Computed values

As measured, Al2O3 (R-3c) has a refractive index of 1.76 (sapphire, birefringent) and a size of the birefringence of 0.008 (corundum, ruby and sapphire varieties). At the r2SCANh level, sapphire (Al2O3) (remark: of the electrons alone, at long wavelengths) shows a n of 1.73 and an optical anisotropy Δn of 0.00611. When NaI (Fm-3m) is measured, the cohesive energy is 120.8 kcal/mol (298 K). According to r2SCAN+rVV10, cubic NaI [Fm-3m] has a cohesion energy of 2.77 eV atom⁻¹. When SiI4 (Pa-3) is measured, the formation enthalpy is -189.5 kJ/mol (298 K). At the PET-OMat (a learned potential that was trained on PBE), at its own relaxed structure and not DFT's level, cubic SiI4 [Pa-3] shows an E_form of -0.4 eV atom⁻¹. In experiments on SiC (F-43m), the highest zone-centre phonon is 797.5 cm⁻¹ (3C (zinc blende), 292 K, FTIR reflectance). According to HSE06 hybrid DFT, 3C-SiC (remark: without LO-TO splitting) has a highest phonon wavenumber at q = 0 (without LO–TO splitting) of 810 cm-1.